Simulation summary

1. Na2ZnSiSe4 (Pc): r²SCAN+rVV10 formation energy -0.93 eV per atom
2. Ca2GaGe3 (P6_3/mmc, No. 194): r²SCAN magnetic moment 0.00 μB per atom
3. RaB2S4 (I422, No. 97): r²SCAN formation energy -1.09 eV per atom
4. cesium hexafluoroantimonate (CsSbF6) (R-3, No. 148): r²SCAN+rVV10 (remark: without LO-TO splitting) highest zone-center phonon 638 cm⁻¹
5. BaIn2Al2 (I4/mmm, No. 139): r²SCAN volume 26.7 Å³ per atom
6. Pb2Si5O12 (I-4): r²SCAN formation energy -2.58 eV per atom
7. KSbP2S6 (P2_12_12_1, No. 19): r²SCAN+rVV10 largest longitudinal piezoelectric stress coefficient 0.22 C/m², largest longitudinal piezoelectric strain coefficient 14.8 pC/N, largest longitudinal piezoelectric voltage coefficient 84.6 mV m/N, largest piezoelectric shear coefficient 72.9 pC/N, hydrostatic piezoelectric coefficient 0.0 pC/N, largest coupling of a longitudinal thickness vibration 0.7 %
8. Ba2IrAl (R3m, No. 160): r²SCAN density 5.49 g/cm³, cohesive energy 4.13 eV/atom
9. CsB(OH)4 (P42_12, No. 90): r²SCAN density 3.24 g/cm³, energy above competing phases 8 meV/atom, cohesive energy 4.39 eV/atom
10. Ba3Zn2As2O2 (R-3m, No. 166): r²SCAN volume 23.5 Å³ per atom
11. fluorite-type ScH2 (Fm-3m): r²SCAN phonon-limited resistivity at 300 K along the best direction 14.77 μΩ cm, ratio of the highest to the lowest resistivity by direction 1.00, phonon-limited resistivity at 77 K by Ziman's formula in r2SCAN 1.08 μΩ cm, rise of the phonon-limited resistivity with temperature at 300 K in r2SCAN 0.44 % per K, Drude lifetime of the electrons at 300 K in r2SCAN 14.2 fs, plasma energy in r2SCAN 4.84 eV
12. AcGaO3 (R-3c, No. 167): HSE06 theoretical band gap 4.86 eV
13. Lu2NH2 (P-3m1, No. 164): r²SCAN volume 11.3 Å³ per atom
14. YScSb2 (P4/mmm): r²SCAN formation energy -1.22 eV per atom
15. Rb2Ca2TeO6 (C2/m): AMSET (r²SCAN's bands fitted to HSE06's, with spin-orbit coupling) mobility of holes at 300 K by AMSET 1 cm²/(V s), peak power factor with holes at 300 K by AMSET 5.8 μW/(cm K²), Seebeck coefficient with 10¹⁹ holes per cm³ at 300 K by AMSET 479 μV/K, conductivity with 10¹⁹ holes per cm³ at 300 K by AMSET 2 S/cm, peak figure of merit with holes at 300 K for an assumed lattice 0.15, mobility of holes at 300 K by AMSET along the second-best axis 1 cm²/(V s)
16. ordered Cs0.4Li0.6I (C2/m, No. 12): HSE06 theoretical least direct gap 4.96 eV
17. NaCuHfSe3 (Cmcm, No. 63): r²SCAN+rVV10 (remark: without LO-TO splitting) highest zone-center phonon 223 cm⁻¹
18. YbPdZn (P-62m, No. 189): r²SCAN formation energy -0.72 eV per atom
19. Sr3SnS4 (R3m, No. 160): r²SCAN electron effective mass 0.46 electron masses
20. α-diselenium dibromide: r²SCAN+rVV10 density 4.12 g/cm³, energy above competing phases 31 meV/atom, cohesive energy 2.16 eV/atom
21. KSi2P3 (C2/c): r²SCAN+rVV10 volume 22.3 Å³ per atom; vs measured: volume = 22.44 Å³/atom (296 K, diffraction)
22. molybdenum sulfide selenide (MoSeS) (P-3m1, No. 164): r²SCAN+rVV10 density 5.87 g/cm³, energy above competing phases 16 meV/atom, cohesive energy 4.78 eV/atom
23. Sr3Ge2N2 (P2_1/m, No. 11): r²SCAN+rVV10, from the Fermi surface mean plasma frequency 2.31 eV
24. BaNb2WSe6 (P-6), gap: own, wavelength: 589, thickness: 500: r²SCAN theoretical height of the onset of absorption above the band gap 0.02 eV, theoretical Kane energy of the transition across the least direct gap 2.68 eV, spread of the onset of absorption between polarisations 0.69 eV, absorption coefficient at 589 nm 35.51 per μm, limiting solar efficiency of a film 500 nm thick 32.1 %, refractive index at 589 nm 4.31
25. CsSb3Te2 (C2, No. 5): r²SCAN+rVV10 density 5.69 g/cm³, cohesive energy 2.71 eV/atom
26. K2LaNb2O7 (I4/mmm, No. 139): r²SCAN density 4.92 g/cm³, energy above competing phases 0 meV/atom, cohesive energy 6.13 eV/atom, states at Fermi level 0.10 per eV per atom
27. Li2AuBi (F-43m): r²SCAN with spin-orbit coupling inversion energy by r2SCAN (negative if inverted) -2.52 eV
28. ScFeZnGa4 (P4/mmm, No. 123): r²SCAN density 6.58 g/cm³, cohesive energy 3.42 eV/atom, states at Fermi level 0.417 per eV per atom
29. KAg2SbS4 (I-42m, No. 121): at 0 K, r²SCAN largest clamped Pockels coefficient r 6.95 pm/V, clamped n³r in the best direction 97.1 pm/V, largest clamped n³r over the permittivity along the field 9.96 pm/V
30. potassium tetrafluoroborate (KBF4) (I4_1/amd, No. 141): r²SCAN+rVV10 formation energy -3.25 eV per atom; vs measured: KBF4 (Pnma): formation enthalpy = -1884 kJ/mol (298 K, Kubaschewski's thermochemical tables)
31. LaTiNbO6 (Cc, No. 9): DD-r²SCANH with spin-orbit coupling excess of the least direct gap over the band gap by DD-r2SCANH 0.17 eV
32. MnSbS2Cl (Pnma, No. 62): r²SCAN+rVV10 density 4.22 g/cm³, energy above competing phases -29 meV/atom, cohesive energy 3.65 eV/atom